{"formula": "GaCuSeS", "sg": "I2_12_12_1, No. 24", "xc": "DFT-r2SCAN", "computed electronic band gap [eV]": 0.89, "lab value": "GaCuSeS (I-42d): band gap 2.08 eV (experimental value quoted from Samanta)"}
{"formula": "Ag24SeS7F8", "sg": "R3, No. 146", "xc": "evGW0", "computed electronic band gap [eV]": 1.18}
{"formula": "zinc phosphorus triselenide (Zn2P2Se6)", "sg": "C2/m, No. 12", "xc": "DFT-HSE06", "computed electronic band gap [eV]": 2.17}
{"formula": "SnCdGeAsP", "sg": "P1, No. 1", "xc": "DFT-r2SCAN", "computed electronic band gap [eV]": 0.00}
{"formula": "ZnMg4Se5", "sg": "P3m1, No. 156", "xc": "DD-RSH-CAM with spin-orbit coupling", "computed electronic band gap [eV]": 3.80}
{"formula": "Al3Sr3N5", "sg": "P-1, No. 2", "xc": "DFT-HSE06", "computed electronic band gap [eV]": 3.35}
{"formula": "rubidium chromate (Rb2CrO4)", "sg": "Pnma, No. 62", "xc": "DFT-HSE06", "computed electronic band gap [eV]": 4.60}
{"formula": "Zn6V", "sg": "Fm-3m, No. 225", "xc": "r2SCAN+rVV10", "computed electronic band gap [eV]": 0.00}
{"formula": "Sm2BaTe4", "sg": "Pnma, No. 62", "xc": "DFT-HSE06", "remark": "4f levels left out", "computed electronic band gap [eV]": 1.34}
{"formula": "TbIBr2", "sg": "C2/m, No. 12", "xc": "rev-vdW-DF2", "remark": "4f levels left out", "computed electronic band gap [eV]": 3.05}
{"formula": "CeCuGeH", "sg": "P-3m1", "xc": "DFT-HSE06", "computed electronic band gap [eV]": 0.00}
{"formula": "Li3VO4", "sg": "Pmn21", "xc": "DFT-HSE06", "computed electronic band gap [eV]": 5.75, "lab value": "optical gap 3.87 eV (single crystal, UV-visible transmission edge)"}
{"formula": "NbGd3O7", "sg": "Cmcm, No. 63", "xc": "DFT-HSE06", "computed electronic band gap [eV]": 4.31}
{"formula": "AlScN2", "sg": "Pna2_1, No. 33", "xc": "DFT-r2SCAN", "computed electronic band gap [eV]": 3.42}
{"formula": "potassium tetrabromozincate (K2ZnBr4)", "sg": "P2_1/m, No. 11", "xc": "DFT-HSE06", "computed electronic band gap [eV]": 4.96}
{"formula": "rubidium tetratitanate (Rb2Ti4O9)", "sg": "C2/m, No. 12", "xc": "DFT-HSE06", "computed electronic band gap [eV]": 4.79}
{"formula": "Al2Ba3P4", "sg": "C2/c, No. 15", "xc": "DFT-HSE06", "computed electronic band gap [eV]": 1.76}
{"formula": "SnCs2P2", "sg": "Ibam, No. 72", "xc": "DFT-HSE06", "computed electronic band gap [eV]": 2.07}
{"formula": "SrTlO2", "sg": "Cmmm, No. 65", "xc": "DFT-HSE06", "computed electronic band gap [eV]": 0.73}
{"formula": "RhZr2Ge2", "sg": "C2/m, No. 12", "xc": "DFT-r2SCAN", "computed electronic band gap [eV]": 0.00}
{"formula": "monoclinic indium germanate", "xc": "PBE0", "computed electronic band gap [eV]": 4.62, "lab value": "band gap 4.43 eV"}
{"formula": "Hg2MgSe2S", "sg": "Cmc2_1, No. 36", "xc": "DFT-HSE06", "computed electronic band gap [eV]": 1.28}
{"formula": "Sc5As2Se", "sg": "Pnma", "xc": "DFT-r2SCAN", "computed electronic band gap [eV]": 0.00}
{"formula": "TaHf7O16", "sg": "P1, No. 1", "xc": "r2SCAN0", "computed electronic band gap [eV]": 2.63}